Simulation summary

* MgSnGeSiN4 in P1: SevenNet-0 (machine-learned potential) shear modulus (Hill average) 49.87 GPa, Young's modulus (Hill average) 129.5 GPa, highest zone-centre vibration of the computed cell 800.0 cm⁻¹, Poisson's ratio (Hill average) 0.298, longitudinal speed of sound in a polycrystal 6.011 km/s, transverse speed of sound in a polycrystal 3.224 km/s
* α-sodium trioxovanadate(V): SCAN (remark: doubtful: it includes the strain energy of another functional's geometry) energy of formation -2.6 eV/atom; vs measured: formation enthalpy = -1145.8 kJ/mol, or -2.3751 eV/atom (298 K)
* monoclinic TiTaGe2Si2 in C2: PET-OMat-S (machine-learned potential) energy of formation -0.4 eV/atom
* α-germanium: GFN1-xTB (tight binding) longitudinal speed of sound in a polycrystal 4.784 km/s, transverse speed of sound in a polycrystal 2.555 km/s, elastic Debye temperature 293.0 K; vs measured: longitudinal speed of sound = 5400 m/s (low frequency), transverse speed of sound = 3.18 km/s (298 K, quasi-isotropic), Debye temperature = 370 K (diamond structure, approximate value)
* rhombohedral ordered PbS0.5Te0.5 in R-3m, neutral sulfur-on-tellurium antisite defect (S_Te), 28-atom cell, from the pure elements: PET-OMat-S (machine-learned potential) defect formation energy -0.2 eV
* WSeTe, chlorine-for-tellurium substitution (Cl_Te) in a sheet, 1 in 12: PBE lattice constant a 3.424 Å, height between the outermost atoms 3.592 Å, mean distance from the doped site to its 3 nearest neighbours 2.486 Å, change in area per atom -0.753 %
* rhombohedral SbGaSe2Te in R3m, atomically thin sheet, 2 layers: PBE+D4 (remark: doubtful) work function 4.1 eV
* monoclinic aluminium niobate (AlNbO4) in P21, (1 0 0) slab, 14.6 Å film: PBEsol surface energy 1.3 J/m2
* trirutile-type MgBi2O6: PBEsol elastic constant C44 63.17 GPa, Poisson's ratio (Hill average) 0.295
* orthorhombic ordered Hf0.25Zr0.75C in Cmmm: PET-MAD-S 1.6 (machine-learned potential) energy of formation -1.1 eV/atom
* monoclinic Na2LaLuS4 in C2/m, (0 1 0) slab, 10.1 Å film: PBEsol (remark: doubtful: it includes the strain energy of another functional's geometry) surface energy 0.8 J/m2
* orthorhombic CrMnSb2 in Pnnm, iron-for-manganese substitution (Fe_Mn), 1 in 8: r2SCAN lattice constant a 5.948 Å, lattice constant b 7.024 Å, lattice constant c 4.081 Å, mean distance from the doped site to its 8 nearest neighbours 2.790 Å, change in volume per atom -0.842 %
* tetragonal stannous oxide, atomically thin sheet, 4 layers: PBE+D3(BJ) mean distance to the nearest neighbour 2.245 Å, height between the outermost atoms 16.72 Å, mean spacing of the layers 4.789 Å
* monoclinic Ce2Cu3Zn in Cm: MACE-MPA-0 (machine-learned potential) lowest optical phonon at the zone centre (negative if imaginary) 51.88 cm⁻¹
* w-BN in P63mc, (10-10) surface, 13.2 Å film: HSE06@PBE electron affinity 2.0 eV; vs measured: BN (cubic, F-43m): electron affinity = -0.3 eV
* 1T-Sc2CCl2 in P-3m1, atomically thin sheet, 2 layers: r²SCAN+rVV10 calculated smallest direct gap 1.428 eV
* monoclinic NbWS4 in C2/m, atomically thin sheet, 2 layers: PBE+D3(BJ) calculated band gap 0.0 eV
* tetragonal silver monoxide (AgO) in P42/mmc, neutral silver vacancy (V_Ag), 32-atom cell: r2SCAN density of states within about 0.4 eV of the Fermi level 0.458 states/eV per atom
* orthorhombic AgCuNiSn in Pmn21, (1 0 0) slab, 6.7 Å film: LDA work function 4.9 eV
* orthorhombic NbV3O8 in Cmmm, neutral oxygen vacancy (Vac_O) (site 3 of 3), 24-atom cell, from the pure elements: PBEsol defect formation energy 4.4 eV
* 2H-VTe2 in P63/mmc, sheet, 4 layers: rev-vdW-DF2 work function 5.2 eV; vs measured: VTe2 (P-3m1): work function = 4.7 eV (film, 1 layer, (001) face, 300 K, synchrotron photoemission)
* rock-salt hafnium mononitride in Fm-3m, tin-for-hafnium substitution (Sn_Hf), 1 in 27: r2SCAN (remark: doubtful) substitution energy 6.6 eV
* 2H-WTe2 in P63/mmc, sheet, 1 layer: r2SCAN (remark: doubtful: it includes the strain energy of another functional's geometry) energy of formation -0.1 eV/atom
* NaCl-type lithium iodide, (0 0 1) slab, 11.8 Å film: LAK calculated band gap 5.2 eV; vs measured: bulk LiI (Fm-3m): band gap = 5.9 eV
* TiAu3 in I4/mmm: revPBE (remark: doubtful: it includes the strain energy of another functional's geometry) energy of formation -0.3 eV/atom
* monoclinic TiNb2TaO8 in Pm: PBEsol energy of formation -2.8 eV/atom
* monoclinic PbSi5Ge4C2 in Cm: LDA volume 18 Å³/atom
* trigonal InGaNAs in P3m1: SevenNet-0 (machine-learned potential) (remark: without LO-TO splitting) top optical phonon 394 cm-1
* monoclinic ordered Ta0.75Nb0.25C in C2/m, (0 1 0) slab, 4.7 Å film: r2SCAN work function 4.1 eV
* tetragonal LaAgSb2 in P4/nmm, neutral silver vacancy (V_Ag), 32-atom cell, from the pure elements: r2SCAN defect formation energy 0.9 eV
* triclinic SnGe2S4O2 in P1: HSE06@PBE calculated band gap 2.5 eV
* monoclinic ZrTiGeSi3 in C2, (1 0 0) slab, 4.3 Å film: PBE work function 4.1 eV